First-principles data

## monoclinic gallium oxide, at 10 GPa
HSE06 results
calculated bandgap energy: 4.53 eV
experimental value: Ga2O3 (β, C2/m) at ambient pressure: band gap 4.8 eV (298 K)

## InSiS3 (P-31m, #162), +1% biaxial strain parallel to (0001), zero out-of-plane strain
rVV10 results
calculated bandgap energy: 0.80 eV

## CuInSiS4 (I-4, #82), under biaxial strain of +0.5% in the (001) plane
TASK results
calculated bandgap energy: 2.31 eV

## Nb2Fe (P-3m1, #164)
SCAN+rVV10 results
calculated bandgap energy: 0.00 eV

## hexagonal InFeO3 (P6_3/mmc, #194), at 3 GPa
optPBE-vdW results
remark: not the ground state
calculated bandgap energy: 0.00 eV

## ScTiAl4 (F-43m), on the lattice of ScHfAl4
HSE06 results
calculated bandgap energy: 0.00 eV

## Ni3S (Cmcm, #63), using the Pd3S cell parameters
BEEF-vdW results
calculated bandgap energy: 0.00 eV

## Zr2FePd (P4/mmm)
HSEsol results
calculated bandgap energy: 0.00 eV

## ScIr2Ga (Fm-3m, #225), under biaxial strain of -1% in the (110) plane
HSE06 results
calculated bandgap energy: 0.00 eV

## Lu2Si2O7 (lutetium pyrosilicate) (Fd-3m, #227)
DD-RSH-CAM results
calculated bandgap energy: 8.80 eV
experimental value: Lu2Si2O7 (C2/m): optical gap 7.15 eV (10 K, exciton peak in synchrotron VUV luminescence excitation)

## BaAl2ZrO6 (P-3m1), on the lattice of PbAl2ZrO6
B1WC results
calculated bandgap energy: 3.40 eV

## B4P2AsSb (P-4m2, #115), -4.5% strain along [001], no Poisson relaxation
PBE0 results
calculated bandgap energy: 1.84 eV

## RbInAsH (P3m1, #156)
PBEsol results
calculated bandgap energy: 0.73 eV

## Mg2Pt6B (Fm-3m, #225)
PBEsol results
calculated bandgap energy: 0.00 eV

## Nb2CSeTe (Cm)
HSE06+D3(BJ) results
calculated bandgap energy: 0.00 eV

## SrAgF4 (I4/mcm)
vdW-DF-cx results
calculated bandgap energy: 0.00 eV

## AuGa (P2_1/m, #11), using the AuSn cell parameters
HSE06 results
calculated bandgap energy: 0.00 eV
experimental value: unstrained AuGa (Pnma): band gap 0 eV (a metal, no gap)

## Y3CuSnS7 (P6_3, #173), under biaxial strain of +1% in the (0001) plane
TASK results
calculated bandgap energy: 2.23 eV

## SrSbPO6 (P312, #149)
PBEsol results
calculated bandgap energy: 3.42 eV

## MgCd2ZnTe4 (Pmm2)
r2SCAN+D3(BJ) results
calculated bandgap energy: 1.75 eV

## ScInAl2O6 (P-3m1, #164), at 4 GPa
DD-RSH-CAM results
calculated bandgap energy: 6.27 eV

## Sr5CaAg4Zn2 (C2/m, #12), at 2 GPa
r²SCAN results
calculated bandgap energy: 0.00 eV

## InGa2PSb2 (P3m1, #156), at 6 GPa
HSE06 results
calculated bandgap energy: 0.00 eV

## L12 Pt3In (Pm-3m, #221), under biaxial strain of -0.8% in the (111) plane
HSE06 results
calculated bandgap energy: 0.00 eV
experimental value: unstrained Pt3In (Cu3Au type, Pm-3m): band gap 0 eV (a metal, no gap)